Simulation summary

PBEsol run on CsNaLa2O4 (P-6m2) finished: static dielectric constant = 21.8
PBEsol run on titanium tin carbide TiSn3C4 (P3m1) finished: static dielectric constant = 16.5
SG4 run on ordered Ba0.5Sr0.5Te (R-3m), +3% uniaxial deformation along [11-20], cell otherwise fixed finished: static dielectric constant = 12.7
PBEsol run on LiCaBi intermetallic (P6_3mc) (remark: doubtful) finished: static dielectric constant = 12.2
r2SCAN+D3(BJ)-ATM run on CsLuSe2 (P63/mmc) finished: static dielectric constant = 11.3
PBEsol run on ordered Si0.5Ge0.5 (P2_1), uniaxial strain ε = -1% along [100] finished: static dielectric constant = 29.2
r2SCAN run on potassium thallium tantalum selenide KTl2TaSe4 (I-42m) finished: static dielectric constant = 15.6
PBEsol run on TiTlAu2AgS4 (P-42m) finished: static dielectric constant = 10.7
r2SCAN run on c-boron nitride finished: static dielectric constant = 6.9 [measured: static permittivity = 7.1 (zincblende)]
PBEsol run on Na2Se (Fdd2) finished: static dielectric constant = 9.4
PBEsol run on GaHBr (Immm) (remark: doubtful) finished: static dielectric constant = 20.6
PBEsol run on MgHgS2 (Pmn21) finished: static dielectric constant = 22.8
r2SCAN+D4 run on sodium lithium cadmium oxide NaLiCdO2 (P3m1) finished: static dielectric constant = 9.7
PBEsol run on CsFrBr2Cl2 (P-1) finished: static dielectric constant = 8.7
r2SCAN run on SnCaKRbO4 (P2/m) finished: static dielectric constant = 10.6
PBEsol run on cubic perovskite CsMgCl3 (Pm-3m), at 1 GPa finished: static dielectric constant = 7.8
PBEsol run on ordered ZnS0.4Te0.6 (Imm2) (remark: doubtful) finished: static dielectric constant = 11.2
r2SCAN run on PbIn2CaIBr5 (P1) finished: static dielectric constant = 18.3
r2SCAN run on silver aluminum gallium oxide Ag3AlGa2O6 (C2/m), +2% uniaxial deformation along [001], cell otherwise fixed finished: static dielectric constant = 10.7
PBEsol run on barium zinc hydride Ba2ZnH6 (P-3m1), (0001) biaxial strain, ε = +2.4% finished: static dielectric constant = 16.8
PBEsol run on Ca4GeS5 (I4) finished: static dielectric constant = 23.2
PBEsol run on Cs6OTe2 (Fm-3m) finished: static dielectric constant = 11.7
r2SCAN run on Mg3CaSb2N6 (P1) finished: static dielectric constant = 9.5
r2SCAN+D4 run on potassium silver oxide KAgO2 (C2/c), (001) biaxial strain, ε = +1% finished: static dielectric constant = 6.2
r2SCAN run on ordered CsNaSe0.5Te0.5 (P4mm) finished: static dielectric constant = 8.3
r2SCAN run on Rb2TeCl4I2 (I4/m) finished: static dielectric constant = 7.3
r2SCAN run on NaGe2H3O5 (P1) finished: static dielectric constant = 8.1
PBEsol run on cesium yttrium mercury fluoride CsYHgF6 (P312), uniaxial strain ε = +1% along [0001] finished: static dielectric constant = 7.4
PBEsol run on ordered CdSe0.25Te0.75 (I-42m) (remark: doubtful) finished: static dielectric constant = 12.1
PBEsol run on NaRb5SOTe (P4mm) (remark: doubtful) finished: static dielectric constant = 8.6
r2SCAN run on B1 burnt lime, under 4 GPa finished: static dielectric constant = 12.9 [measured: CaO (Fm-3m) at ambient pressure: static permittivity = 11.8 (283 K, dielectric measurement at 2 MHz)]
PBEsol run on Cs2SeCl4Br2 (I4/mmm), (001) biaxial strain, ε = -3% finished: static dielectric constant = 7.5